Computed values

- PbBi2TiO6 (R3, #146), +2% biaxial strain in the (0001) plane: PBE0 calculated band gap 3.61 eV
- BiSbN2Cl2 (Cmmm, #65), at 4.5 GPa: rSCAN calculated band gap 0.00 eV
- AlYO3 (P3m1, #156), at 4 GPa: PBE calculated band gap 3.21 eV
- LaOI (P4/nmm): PBEsol (remark: doubtful) static ε_r 11.1
- CdSn3O4 (Cm): rev-vdW-DF2 mean atomic volume 16.5 A^3/atom
- AgCuCl2 (P3m1, #156): RPBE mean atomic volume 25.8 A^3/atom
- TaNbCN (Cm, #8): PBEsol shortest C nearest-neighbour distance 2.171 Å, longest C–neighbour distance in the first coordination sphere 2.236 Å
- MoSiC2 (P-4m2, #115), +1% biaxial strain in the (001) plane: TPSS DOS within ~0.2 eV of E_F 0.667 states/eV per atom, mean magnitude of the group velocity on the Fermi surface 3.927 10⁵ m/s
- Nb2WMoS8 (P3m1), +3% biaxial strain in the (0001) plane: r2SCAN+D3(BJ) lattice parameter along the a axis 3.346 Å, c-axis length 24.25 Å, mass density 5.100 g/cc, average nearest-neighbor distance 2.460 Å, shortest Mo nearest-neighbour distance 2.445 Å, longest Mo–neighbour distance in the first coordination sphere 2.447 Å
- Cr2ZrCN2 (I4mm, #107), -2.4% biaxial strain in the (001) plane: WC magnetization M 0.73 μB per atom
- TaTiN2 (P-6, #174): PET-OMat-S (machine-learned potential) formation enthalpy -1.35 eV atom⁻¹
- SnSi5 (I-4m2, #119): r²SCAN lowest optical phonon frequency at Γ (imaginary shown as negative) 93.23 cm-1
- CaZn3S4 (Amm2): MACE-MPA-0 (machine-learned potential) lowest optical phonon frequency at Γ (imaginary shown as negative) 23.11 cm-1
- alpha-NaAlO2 (R-3m, #166), -0.5% uniaxial strain along [1-100]: revPBE calculated band gap 4.92 eV
- MnZnTe2 (P-4m2, #115): PBEsol (remark: not the ground state) largest on-site spin moment 4.107 μ_B, total-energy difference E − E_P-3m1 -93.11 meV/atom
- orthorhombic CrVO4 (Cmcm, #63): PBE mean atomic volume 11.9 A^3/atom; vs lab value: volume 11.38 Å³/atom (diffraction)
- Li12DyFe (Fm-3c, #226): PBE lattice parameter along the a axis 12.95 Å
- GaAlP2 (P3m1), -1.2% biaxial strain in the (11-20) plane: PBE (remark: doubtful) electron effective mass 0.30 m_0
- RuNiCu (I4mm), +0.5% uniaxial strain along [100]: PET-MAD-S 1.6 (machine-learned potential) mean atomic volume 11.9 A^3/atom
- hollandite KIr4O8 (I4/m, #87), +2% uniaxial strain along [001], other dimensions held: vdW-DF2 (remark: doubtful: the average over energy may be far from the value at the Fermi level itself, and can even change the other way) DOS within ~0.4 eV of E_F 0.553 states/eV per atom
- YScTi2O6 (P-3m1, #164): MACE-MPA-0 (machine-learned potential) (remark: without LO-TO splitting) highest Γ-point phonon frequency 573 cm-1
- TiTaSiGe (Pmmm, #47): PBEsol DOS within ~0.2 eV of E_F 0.531 states/eV per atom
- ZrTiO4 (Cmmm), +1.5% uniaxial strain along [001], other dimensions held: PBE lowest optical phonon frequency at Γ (imaginary shown as negative) -240.6 cm-1
- ordered Sn0.5Ge0.5Se (Pmn21, #31), +0.8% biaxial strain in the (010) plane: rev-vdW-DF2 mean atomic volume 25.6 A^3/atom
- InGaAlSb3 (P3m1, #156): r²SCAN (remark: doubtful: it includes the strain energy of another functional's geometry) formation enthalpy -0.24 eV atom⁻¹
- ZrPd3Si2Ge2 (Pm, #6): MACE-MPA-0 (machine-learned potential) lowest optical phonon frequency at Γ (imaginary shown as negative) 72.30 cm-1
- Ta3VO10 (P-4): PET-MAD-S 1.6 (machine-learned potential) lowest optical phonon frequency at Γ (imaginary shown as negative) 56.47 cm-1
- TiMo2PtS8 (P3m1, #156), +2% biaxial strain in the (0001) plane, other dimensions held: PBE+D3(BJ) DOS within ~0.4 eV of E_F 0.320 states/eV per atom, strain energy 8.601 meV/atom, average in-plane normal stress (+ tensile, − compressive) 3.908 GPa
- BaCoSb (Pnma): PBE lattice parameter along the a axis 8.608 Å, b 4.284 Å, c-axis length 10.00 Å
- Ta2Se5 (Cmmm): PBE DOS within ~0.2 eV of E_F 0.590 states/eV per atom
- Li2Br3 (R-3c, #167): PBEsol DOS within ~0.2 eV of E_F 1.042 states/eV per atom
- cubic Cu2Se (Fm-3m): PW91 calculated band gap 0.00 eV; vs lab value: band gap 1.2 eV (fluorite, 300 K, direct, uncertain)